Calculated properties

Within DFT (r2SCAN), LiNb$_4$S$_8$ [R3m, No. 160] (remark: the magnetic order is undecided) is found to have a largest atomic moment of 0.46 μB, a magnetisation of 0.08 T, a size of the spin polarisation at Fermi level of 38 % and a lead of parallel spins over the best other order of 0.0 meV per magnetic atom.

terbium monobromide (TbBr) [R$\bar{3}$m, No. 166] was studied in r²SCAN+D4 (remark: 4f moments left out), where its largest atomic moment equals 0.13 μB, its magnetisation equals 0.00 T and its lead of parallel spins over the best other order equals -13 meV per magnetic atom.

Within hybrid DFT (HSE06), LuMoO$_4$ [C2/c, No. 15] is found to have a largest atomic moment of 0.46 μB, a magnetisation of 0.00 T and a lead of parallel spins over the best other order of -4 meV per magnetic atom.

Within r²SCAN+U, Li$_5$Mn$_9$TiO$_{20}$ [P1, No. 1] is found to have a largest atomic moment of 3.33 μB, a magnetisation of 0.00 T, a size of the spin polarisation at Fermi level of 30 % and a lead of parallel spins over the best other order of -14 meV per magnetic atom.

GdBiO$_3$ [R$\bar{3}$, No. 148] was studied in hybrid DFT (HSE06), where its largest atomic moment equals 6.86 μB, its magnetisation equals 0.00 T and its lead of parallel spins over the best other order equals -2 meV per magnetic atom.

Within DFT (r2SCAN), lanthanum cobalt oxyphosphide (LaCoPO) [P4/nmm, No. 129] (remark: the magnetic order is undecided) is found to have a largest atomic moment of 0.63 μB, a magnetisation of 0.10 T, a size of the spin polarisation at Fermi level of 35 % and a lead of parallel spins over the best other order of 0.0 meV per magnetic atom. When it is measured, the ordered moment is 0.295 μB (powder, for Co, dc magnetisation in the ferromagnetic phase) and the saturation moment per atom is 0.0825 μB (tetragonal ZrCuSiAs type (1111), powder, 2 K, SQUID magnetometry).

W$_{15}$Mo$_{16}$Fe [F$\bar{4}$3m, No. 216] was studied in DFT-PBEsol, where its largest atomic moment equals 2.24 μB, its magnetisation equals 0.06 T, its size of the spin polarisation at Fermi level equals 11 % and its lead of parallel spins over the best other order equals 8 meV per magnetic atom.

Within DFT (r2SCAN), La$_4$Re$_6$O$_{19}$ [I23, No. 197] is found to have a largest atomic moment of 0.37 μB, a magnetisation of 0.00 T, a size of the spin polarisation at Fermi level of 0.00 % and a lead of parallel spins over the best other order of -6 meV per magnetic atom.